Simulation summary

Q: What does GLLB-SC give for CsCu2Br3 (space group Cmcm)?
A: The calculated smallest direct gap is 4.206 eV.
When it is measured, the optical gap is 3.89 eV (powder, photoluminescence excitation peak at room temperature).

Task: estimate the HSE06@PBE result for a 2D sheet of GeSb2Se2Te2 (-1.5% equibiaxial in-plane strain).
Answer: calculated smallest direct gap 1.109 eV